Simulation summary

Formula	Symmetry	System	Method	Volume per atom [A^3/atom]	lab value
LaPd3Au2	P6/mmm	-	MACE-MPA-0 (machine-learned potential)	20	-
scandium arsenide (Sc$_3$As$_2$)	R-3m	-	r2SCAN meta-GGA	22	Sc3As2 (Pnma): volume 20.49 Å³/atom (diffraction)
ordered Cd$_{0.25}$Zn$_{0.75}$S	Amm2	-	r2SCAN meta-GGA	21	-
MgCaAuAg	F-43m	-	HSE06 hybrid DFT	22	-
Br2 Cl3 I1 Rb2 S1	Fmm2	-	r2SCAN meta-GGA	32	-
lanthanum silver silicide (LaAg$_2$Si$_2$)	I4/mmm	-	r2SCAN meta-GGA	20	volume 19.63 Å³/atom (diffraction)
indium nitride (InN)	F-43m	-1.5% (110) biaxial strain	r2SCAN meta-GGA	15	unstrained InN (P63mc): volume 15.39 Å³/atom (diffraction)
Te4Sb3AsI4	Cm	-	SCAN+rVV10	36	-
Li3 P1 Se3 Te1	Cm	-	r2SCAN meta-GGA	25	-
titanium tungsten silicide (TiWSi$_4$)	F222	-	PET-OMat-S (machine-learned potential)	14	-
B1 Nb1 O4	F-43m	-	r2SCAN+D3(BJ)	18	B1 Nb1 O4 (I41/amd): volume 8.81 Å³/atom (diffraction)
cadmium gallium bismuth telluride (CdGaBiTe)	R3m	-	PET-OMAD-S (machine-learned potential)	33	-